orthorhombic ordered Ba<sub>0.75</sub>Sr<sub>0.25</sub>Po [Cmmm, orthorhombic] was studied in HSE06, where its computed least direct gap equals 2.07 eV, its computed band gap with spin-orbit coupling equals 1.26 eV and its computed least direct gap with spin-orbit coupling equals 1.26 eV. C6H15N3OP2 [P-3] was studied in HSE06, where its computed least direct gap equals 5.55 eV and its computed band gap with spin-orbit coupling equals 5.53 eV. Within HSE06, monoclinic Cu2 Se2 Si1 Te2 Zn1 [C2, monoclinic] is found to have a computed least direct gap of 1.36 eV, a computed band gap with spin-orbit coupling of 1.21 eV and a computed least direct gap with spin-orbit coupling of 1.21 eV. Within r²SCAN+rVV10, triclinic Br1 Cl2 In1 [P-1, triclinic] is found to have a computed least direct gap of 3.68 eV. triclinic I6 In1 O18 Rb3 [P-1, triclinic] was studied in HSE06, where its computed least direct gap equals 4.38 eV, its computed band gap with spin-orbit coupling equals 4.16 eV and its computed least direct gap with spin-orbit coupling equals 4.33 eV. Within HSE06, rhombohedral As1 S1 Y1 Zn1 [R-3m, rhombohedral] is found to have a computed least direct gap of 0.98 eV and a computed band gap with spin-orbit coupling of 0.91 eV. Rb2CuBr2Cl4 [I4/mmm] was studied in HSE06, where its computed least direct gap equals 1.86 eV. Li3Ca2RuO6 [C2/m] was studied in HSE06, where its computed least direct gap equals 3.08 eV. orthorhombic Np1 Rb1 S3 Zn1 [Cmcm, orthorhombic] was studied in HSE06, where its computed least direct gap equals 2.34 eV. rhombohedral K1 S2 U1 [R-3m, rhombohedral] was studied in HSE06, where its computed least direct gap equals 0.11 eV. Within HSE06, tetragonal Ag1 F11 Pt2 [I4/mcm, tetragonal] is found to have a computed least direct gap of 0.75 eV. Within HSE06, monoclinic Br4 Ga1 La1 [C2/m, monoclinic] is found to have a computed least direct gap of 3.33 eV and a computed band gap with spin-orbit coupling of 3.18 eV. tetragonal Cl4 Cs2 Yb1 [I4/mmm, tetragonal] was studied in HSE06, where its computed least direct gap equals 2.83 eV, its computed band gap with spin-orbit coupling equals 2.20 eV and its computed least direct gap with spin-orbit coupling equals 2.20 eV. Within r²SCAN+rVV10, orthorhombic Ba1 Pu1 S3 [Pnma, orthorhombic] is found to have a computed least direct gap of 0.51 eV and a computed band gap with spin-orbit coupling of 0.61 eV. Within HSE06, rhombohedral platinic oxide [R-3m, rhombohedral] is found to have a computed least direct gap of 3.64 eV, a computed band gap with spin-orbit coupling of 3.10 eV and a computed least direct gap with spin-orbit coupling of 3.58 eV. Experimentally, PtO2 (P-3m1) has a band gap of 1.8 eV (nanostructure, quoted from Jin et al.). Within HSE06, triclinic C<sub>9</sub>H<sub>7</sub>NaO<sub>7</sub> [P-1, triclinic] is found to have a computed least direct gap of 4.43 eV and a computed band gap with spin-orbit coupling of 4.29 eV.